Computed values

* Ti2PbO2 (space group I4/mmm): MACE-MPA-0 (machine-learned potential) cell volume per atom 14.4 Å³/atom
* h-boron nitride (space group P63/mmc), ε_biax = -2.4% in the (0001) plane: GFN1-xTB (tight binding) cell volume per atom 8.9 Å³/atom [expt.: unstrained BN (P63/mmc): volume 9.04 Å³/atom (diffraction)]
* Au7Cu (space group Fmmm): HSE06 cell volume per atom 17.0 Å³/atom
* MgZrAuPd (space group F-43m): PET-OMat-S (machine-learned potential) cell volume per atom 18.4 Å³/atom